First-principles data

## As4SeS (P-1)
rVV10 results
bulk modulus: 24 GPa

## SrSn2Bi (P4/mmm)
r2SCAN results
enthalpy of formation: -0.4 eV atom⁻¹

## Nb3Mo5 (Amm2)
r2SCAN+SOC results
density of states within about 0.2 eV of the Fermi energy: 0.541 states/eV per atom

## Ca3S2BrCl (Cm, No. 8)
DD-RSH-CAM+SOC results
calculated band gap: 5.4 eV

## InAl5P4Bi2 (P3m1, No. 156)
PET-MAD-S 1.6 (machine-learned potential) results
remark: without LO-TO splitting
top zone-centre optical mode: 433 cm^-1

## Ag4RhCu (I422, No. 97), on the lattice of Mg4RhCu
HSE06 results
calculated band gap: 0.0 eV

## ZnSb2Te (R3m, No. 160)
SevenNet-0+D3(BJ) (machine-learned potential) results
enthalpy of formation: -0.1 eV atom⁻¹

## Nd2AuZnSi2 (P-6m2, No. 187)
PET-OMat-S (machine-learned potential) results
V/N: 22 A^3/atom

## Pb2HgSnTe4 (R3m, No. 160)
HSE06 results
remark: doubtful: it includes the strain energy of another functional's geometry
enthalpy of formation: -0.3 eV atom⁻¹

## hexagonal LiIO3, at 5 GPa
HSE06 results
calculated band gap: 4.7 eV
experiment: LiIO3 (P63) at ambient pressure: band gap 4.0 eV (298 K)

## AlPd2 (I4/mmm, No. 139), on the lattice of AlAu2
r2SCAN results
density of states within about 0.2 eV of the Fermi energy: 0.411 states/eV per atom
avg. Fermi velocity vF: 7.513 10⁵ m/s

## CdPb5Se3Te3 (P3m1)
PBEsol results
theoretical density: 6.690 g/cm3
mean nearest-neighbour distance: 2.985 angstrom
length of lattice vector a: 5.232 angstrom
length of lattice vector c: 18.51 angstrom
average distance from the Pb site to its 4 nearest neighbors: 3.039 angstrom

## ZrPd6In (P4/mmm, No. 123)
optB88-vdW results
density of states within about 0.2 eV of the Fermi energy: 0.254 states/eV per atom

## Ca4MgTe4S (Immm, No. 71)
PBEsol results
remark: doubtful
electron effective mass m*: 0.38 m0

## Ta2PtAl3 (R-3m, No. 166)
r2SCAN results
V/N: 15 A^3/atom

## B5N3PAs (Imm2, No. 44), +1.5% biaxial strain in the (100) plane
PBEsol results
ΔE vs. the undeformed cell: 6.783 meV per atom
mean in-plane normal stress in the tension-positive convention: 8.808 GPa

## PbPO2Br (I4mm, No. 107)
r2SCAN results
electron effective mass m*: 0.60 m0

## K2AuBr4 (P4/mmm, No. 123)
HSE06 results
V/N: 36 A^3/atom

## MgAl4 (I4/m)
BLYP results
calculated band gap: 0.0 eV

## W8NbMo (P-1, No. 2)
PET-OMat-S (machine-learned potential) results
enthalpy of formation: 0.0 eV atom⁻¹

## Mg3Zn2Se2Te3 (R3m), +3% biaxial strain in the (10-10) plane, other dimensions held
HSE06 results
calculated band gap: 1.6 eV

## PdAuNiIn (Pmmm, No. 47)
PET-OMat-S (machine-learned potential) results
bulk modulus: 139 GPa

## ZrO2 (P42/nmc, No. 137), -1% biaxial strain in the (100) plane
mBJ results
calculated band gap: 5.0 eV
experiment: unstrained ZrO2 (tetragonal, P42/nmc): band gap 5.8 eV

## Y3LuGa3B (Cm, No. 8)
SG4 results
calculated band gap: 0.0 eV

## AgAlS2 (P3m1, No. 156), -2.4% biaxial strain in the (11-20) plane
HSE06 results
length of lattice vector a: 3.473 angstrom
length of lattice vector c: 6.689 angstrom
theoretical density: 4.627 g/cm3
mean nearest-neighbour distance: 2.363 angstrom
shortest center-to-vertex distance in the Al coordination polyhedron: 2.336 angstrom
longest Al bond length in the first coordination shell: 2.478 angstrom
experiment: unstrained AgAlS2 (chalcopyrite, I-42d): density 3.94 g/cm³; unstrained AgAlS2 (P3m1): a = 3.5, c = 6.84 Å (diffraction)

## Ca2AuAs (Fm-3m, No. 225)
PBEsol results
V/N: 23 A^3/atom

## W2MoPt (P4/mmm, No. 123)
LDA results
remark: doubtful
avg. Fermi velocity vF: 6.110 10⁵ m/s

## Rb2PtSe2 (Immm, No. 71), +3.6% biaxial strain in the (100) plane
r2SCAN results
calculated band gap: 1.3 eV

## MnFe2Si (Fm-3m), -1.5% uniaxial strain along [001]
HSE06 results
remark: doubtful
V/N: 13 A^3/atom
experiment: unstrained MnFe2Si (Fm-3m): volume 10.92 Å³/atom (diffraction)

## SrCaY2Au4Zn4 (C2/m, No. 12), +2.4% biaxial strain in the (001) plane
r2SCAN+D3(BJ)-ATM results
V/N: 22 A^3/atom

## Cd3HgZn2Te6 (Cm), +1% biaxial strain in the (100) plane
r2SCAN+SOC results
calculated band gap: 0.6 eV

## Y3RhIn2Al3 (P-62m, No. 189)
HSE06 results
remark: doubtful: it includes the strain energy of another functional's geometry
enthalpy of formation: -0.8 eV atom⁻¹